Mg4SSeTe2 in P3m1 by PET-OMat-S (machine-learned potential) → formation energy -1.07 eV per atom
rock-salt CaTe in Fm-3m by MACE-MPA-0 (machine-learned potential) → volume 32.8 Å^3/atom; vs experimental value: volume = 31.93 Å³/atom (diffraction)
Sr2TiNbO6 in No. 123, -3% biaxial strain in the (001) plane, other dimensions held by GGA-PBE → mean NN distance 2.105 angstrom, minimum first-shell distance around Nb 1.943 angstrom, longest center-to-vertex distance in the Nb coordination polyhedron 2.014 angstrom
CoFe in No. 65, +1% uniaxial strain along [001], other dimensions held by GGA-PBEsol → spin polarisation near the Fermi level -64.15 %, axial stress under uniaxial loading (tensile positive) 3.795 GPa